Calculated properties

Experimentally, Cr2Sr3O8 (monoclinic, orbitally ordered, C2/c) has a saturation moment per atom of 0.1515 μB (single crystal, in a saturating field, 1.5 K, pulsed high-field magnetisation). With r2SCANh, we obtain for rhombohedral Cr₂Sr₃O₈ [R3̄m, No. 166] a net spin moment of 0.15 μ_B/atom.

With revTPSS, we obtain for C14 Mn₂Hf [P6₃/mmc, No. 194] a net spin moment of 0.39 μ_B/atom.

Calculations on C15 Mo₂Hf with PBE0 yield a net spin moment of 0.05 μ_B/atom.

Calculations on cubic Cr₃Si [Pm3̄n, No. 223] with RPBE yield a net spin moment of 0.00 μ_B/atom.

Calculations on β-pyrochlore Os₂KO₆ with rVV10 yield a net spin moment of 0.00 μ_B/atom.

With r2SCAN meta-GGA, we obtain for CeVO4 [I41/amd] a net spin moment of 0.17 μ_B/atom.

Experimentally, Pt2Gd (Fd-3m) has a net moment of 2.33 μB/atom (roughly, by magnetic measurements). Calculations on cubic Pt₂Gd [Fd3̄m, No. 227] with B3LYP (remark: in its own antiferromagnetic order) yield a net spin moment of 0.00 μ_B/atom.

With B3LYP, we obtain for Ca4GdO(BO3)3 [Cm] (remark: in its own antiferromagnetic order) a net spin moment of 0.00 μ_B/atom.

Experimentally, InSc3 (P63/mmc) has a saturation moment per atom of 0.03 μB. Calculations on Ni3Sn-type InSc₃ with r2SCAN meta-GGA yield a net spin moment of 0.47 μ_B/atom.

Experiment gives Rh2Gd (Fd-3m) a saturation moment per atom of 2.343 μB (magnetisation in fields up to 50 kOe). Calculations on cubic Rh₂Gd [Fd3̄m, No. 227] with PBE+D3 yield a net spin moment of 2.34 μ_B/atom.

With r2SCAN+D4, we obtain for tetragonal Ta₂Mn₃O₈ [I4₁/a, No. 88] (remark: in its own antiferromagnetic order) a net spin moment of 0.00 μ_B/atom.

With SCAN, we obtain for corundum-type Ti2O3 [R-3c] a net spin moment of 0.00 μ_B/atom.

With r2SCAN0, we obtain for cubic GaVNi₂ [Fm3̄m, No. 225] a net spin moment of 1.00 μ_B/atom.

Calculations on monoclinic MnCoNiLi₃O₆ [C2, No. 5] with r2SCAN+U (remark: in its own antiferromagnetic order) yield a net spin moment of 0.00 μ_B/atom.

Calculations on monoclinic Mo₂FeBi₃O₁₂ [C2/c, No. 15] with PBE+U (remark: in its own antiferromagnetic order) yield a net spin moment of 0.00 μ_B/atom.

Calculations on monoclinic V₂NaO₄ [C2/c, No. 15] with optB88-vdW yield a net spin moment of 0.00 μ_B/atom.